DFT results

When fcc Fe (Fm-3m) is calculated with DFT (PBE) (remark: not the ground state), the density of states within about 0.2 eV of the Fermi energy is 1.473 states/eV per atom, the average electron speed at the Fermi level is 3.736 10⁵ m/s, the spin polarization near E$_F$ is 15.13 %, the Hill shear modulus is 141.9 GPa, the Young's modulus E in the Hill approximation is 348.7 GPa and the second-order elastic constant C$_{11}$ is 341.4 GPa. Experiment gives it a Young's modulus of 120 GPa (austenite (fcc), 1185 K, dynamic technique) and a C11 of 154 GPa (γ (fcc), single crystal, 1428 K, adiabatic, approximate). Experiment gives Fe (α, Im-3m) a shear modulus of 80 GPa (298 K).
When MoSi6VZr (P2) is calculated with DFT (r2SCAN), the theoretical energy gap is 0.00 eV.
When Al$_2$Cu (I4/mcm) (at p = 9 GPa) is calculated with rev-vdW-DF2, the theoretical energy gap is 0.00 eV. When Al2Cu (Al2Cu type, I4/mcm) at ambient pressure is measured, the band gap is 0 eV (a metal, no gap).
When Sr2CoGa3 (P63/mmc) is calculated with DFT (PBE), the magnetic moment is 0.11 μB per atom.
When Sc2In3GaN6 (Cm) (+2.4% biaxial strain in the (001) plane) is calculated with DFT (PBEsol), the cell volume per atom is 12.0 Å^3/atom.
We ran PW91 on HfZr$_3$S$_8$ (P-4m2) and found that its theoretical lowest direct bandgap is 0.860 eV.
When MnTe (manganese(II) telluride) (P6$_3$/mmc) is calculated with DFT-LDA, the cell volume per atom is 17.3 Å^3/atom. In experiments on MnTe (Fm-3m), the volume is 26.73 Å³/atom (diffraction).
We ran DFT (PBE) on alpha-tin (Fd-3m) and found that its cell volume per atom is 36.7 Å^3/atom. Measurements on it find a volume of 34.19 Å³/atom (diffraction).
We ran DFT (PBE) on SnSi$_3$C$_4$ (Amm2) (uniaxial strain ε = +0.8% along [100]) and found that its CBM effective mass is 0.30 m_0.
When hexagonal lanthanum oxysulfide is calculated with MACE-MPA-0 (machine-learned potential), the cell volume per atom is 19.9 Å^3/atom. Experiment gives La2O2S (P-3m1) a volume of 19.70 Å³/atom (diffraction).
When TiV$_3$O$_8$ (P2/m) (at p = 5 GPa) is calculated with DFT (r2SCAN), the largest O–ligand distance in the first coordination shell is 1.983 Å and the volume change is -1.980 %.
When Sc$_2$Ge$_2$Te$_5$ (P-3m1) (-1% (0001) biaxial strain) is calculated with rev-vdW-DF2, the a is 4.129 Å, the cell length c is 17.18 Å, the ρ is 5.717 g/cc, the average nearest-neighbor distance is 2.906 Å, the minimum distance from Ge to its nearest neighbors is 2.951 Å and the largest Ge–ligand distance in the first coordination shell is 2.979 Å.
We ran DFT (PBE) on alpha-B2O3 (P3121) and found that its cell volume per atom is 9.3 Å^3/atom. When B2O3 (P3121) is measured, the volume is 9.05 Å³/atom (diffraction).
When orthorhombic perovskite sodium zinc fluoride is calculated with HSE06@PBE, the theoretical energy gap is 6.38 eV.
When Mo$_3$TiN$_4$ (R-3m) (fixed Zr$_3$TiN$_4$ cell) is calculated with DFT-LDA, the density of states within about 0.2 eV of the Fermi energy is 0.741 states/eV per atom.
We ran rigid-ion Morse (force field) on SnGe$_2$SiO$_8$ (Imm2) (+3% biaxial strain in (100), no Poisson relaxation) and found that its E$_{strained}$ − E$_{unstrained}$ is 25.71 meV atom⁻¹ and its mean in-plane stress (negative in compression) is 11.94 GPa.
We ran DFT (PBE) on GaAlN$_2$ (P3m1) and found that its softest optical mode frequency at q = 0 (negative if unstable) is 116.2 cm⁻¹, its ε$_∞$ (isotropic average) is 5.198, its static refractive index n(0) averaged over directions is 2.280 and its double refraction (n$_e$ − n$_o$) is 0.038. Measurements on Al0.5Ga0.5N (alloy, P63mc) find an electronic permittivity of 4.4 (film, in the basal plane, infrared ellipsometry).
When CdZnSSe (P3m1) (-3.6% uniaxial deformation along [0001], cell otherwise fixed) is calculated with HSE06@PBE, the theoretical energy gap is 2.51 eV. When Cd0.5Zn0.5S0.5Se0.5 (wurtzite, P63mc) is measured, the band gap is 2.45 eV (film, 300 K, optical transmission).
When TiSn$_2$Si$_3$O$_{12}$ (P2) (+1% (100) biaxial strain) is calculated with DFT (PBEsol), the E$_{strained}$ − E$_{unstrained}$ is 0.454 meV atom⁻¹ and the mean in-plane stress (negative in compression) is 0.470 GPa.
When In$_2$O (indium(I) oxide) (Pn-3m) is calculated with rev-vdW-DF2, the theoretical energy gap is 0.00 eV.
When a sheet of CoTe2 (+2% biaxial strain in its plane) is calculated with PET-OMAD-S (machine-learned potential), the E$_{strained}$ − E$_{unstrained}$ is 4.106 meV atom⁻¹ and the mean normal membrane stress (tension positive) is 0.793 N/m.
We ran PW91 on GeO$_2$ (germanium oxide) (P6$_3$/mmc) and found that its theoretical energy gap is 1.81 eV. When GeO2 (rutile, P42/mnm) is measured, the band gap is 4.68 eV (10 K, optical absorption).
We ran Stillinger-Weber (force field) on cubic gallium(III) nitride (+2% (110) biaxial strain) and found that its cell volume per atom is 11.8 Å^3/atom. In the lab, unstrained GaN (P63mc) shows a volume of 11.52 Å³/atom (diffraction).
We ran PBE0@PBE on HfZrSe4 (P-4m2) and found that its theoretical energy gap is 1.88 eV.